DFT results

Experimentally, bulk CaTe (Fm-3m) has an optical gap of 4.1 eV. When rock-salt CaTe (110) (4.5-Å-thick slab) is calculated with hybrid DFT (HSE06), the calculated band gap is 2.99 eV.